First-principles data

When the (100) ZrNb$_3$ surface (Cmmm, no. 65) (film 11.5 angstroms in thickness) is calculated with PBEsol (remark: doubtful), the D(E) averaged from about 0.2 eV below to about 0.2 eV above E$_F$ is 1.175 states/eV per atom. When RuCoCuAl3 (Amm2) is calculated with PET-OMat-S (machine-learned potential) (remark: without LO-TO splitting), the highest phonon wavenumber at q = 0 (without LO–TO splitting) is 370 cm-1. When AlSb (R$\bar{3}$m, no. 166) is calculated with r2SCAN+D3(BJ), the volume per atom is 23.2 Å³/atom. In the lab, AlSb (F-43m) shows a volume of 28.86 Å³/atom (diffraction). We ran PBEsol on a (001) film of MgFe$_2$O$_3$ (roughly 13 angstroms thick) and found that its work function Φ is 3.39 eV. When ordered ZnSe$_{0.2}$Te$_{0.8}$ (I$\bar{4}$, no. 82) is calculated with PET-MAD-S 1.6 (machine-learned potential), the lowest ω$_{opt}$(Γ) (< 0 if imaginary) is 68.47 cm-1. We ran r2SCAN on Ge substituting for As in Rb3As (P63/mmc) (1 in 6) and found that its unit-cell edge length a is 6.118 angstrom, its lattice constant c is 10.84 angstrom, its mean dopant-site bond length (CN = 11) is 3.836 angstrom and its per-atom volume change ΔV/V$_0$ is 2.139 %. When a Si$_\text{As}$ center (site 1 of 2) in ordered InP$_{0.6}$As$_{0.4}$ (Cm, no. 8) (x_Si = 16.7%) is calculated with r2SCAN, the unit-cell edge length a is 14.05 angstrom, the unit cell dimension b is 4.215 angstrom, the lattice constant c is 10.36 angstrom, the mean dopant-site bond length (CN = 4) is 2.567 angstrom and the per-atom volume change ΔV/V$_0$ is -0.179 %. When Li4InGa3Se8 (R3m) is calculated with optB88-vdW (remark: doubtful: it includes the strain energy of another functional's geometry), the E$_f$ is -0.84 eV/atom.